DFT results

Formula & Space group & System & Functional & Computed Eg [eV] & lab value \\
\hline
GeSb4Se7 & P-3m1, #164 & sheared by +1.5% between the [1-100] and [0001] axes & HSE06 & 0.37 & - \\
orthorhombic FeSe2 & - & biaxially strained by +1% in the (010) plane & PBEsol+DMFT & 0.33 & unstrained FeSe2 (Pnnm): band gap 0.9 eV \\
Al6PAs3Sb2 & P3m1, #156 & lattice parameters set to Ga6PAs3Sb2 values & HSE06 & 1.19 & - \\
Sb2Se2Te & R-3m, #166 & under an applied pressure of 1.5 GPa & HSE03 & 0.43 & - \\
Mg2C3 & Pnnm & -2.4% biaxial strain in the (001) plane & r2SCAN & 2.27 & - \\
ordered Mg0.4Zn0.6S0.6Te0.4 & R3m, #160 & +2% strain along [1-100], no Poisson relaxation & HSE06 & 1.49 & - \\
BiSCl & P3m1, #156 & - & HSE06+D3(BJ) & 2.29 & BiSCl (Pnma): band gap 1.89 eV (experimental value quoted from Springer Materials) \\
cubic BaSnO3 & Pm-3m & - & LDA (VWN) & 0.69 & band gap 3.1 eV (perovskite) \\